First-principles data

## layered lithium cobaltate
MS2 results
remark: without LO-TO splitting
maximum zone-center phonon frequency (no LO-TO splitting): 606 cm⁻¹
expt.: highest zone-centre phonon 595 cm⁻¹ (rhombohedral layered, Raman spectroscopy)

## zinc-blende AlP
OFR2 results
remark: without LO-TO splitting
maximum zone-center phonon frequency (no LO-TO splitting): 435 cm⁻¹
expt.: zone-centre TO phonon 54.6 meV (300 K)